Simulation summary

According to hybrid DFT (HSE06), MgZnHfO4 [Imma, no. 74] has a computed widest gap near the Fermi level of 5.068 eV and a computed gap between filled and empty levels of 5.068 eV.
According to hybrid DFT (HSE06), RuAl2 [I4/mmm, no. 139] has a computed widest gap near the Fermi level of 0.443 eV and a computed gap between filled and empty levels of 0.443 eV. When RuAl2 (Fddd) is measured, the band gap is 0.3 eV (polycrystal, 95% dense, Arrhenius fit of resistivity above 500 K).